First-principles data

1. HgCN2 [P21/c], -1.5% biaxial strain in the (001) plane: r2SCAN+rVV10 volume 15 Å³ per atom [expt.: unstrained HgCN2 (P21/c): volume = 15.25 Å³/atom (diffraction)]
2. Au₄Ga₃Bi₃ [P3m1]: HISS density of states within about 0.2 eV of the Fermi level 0.323 states/eV per atom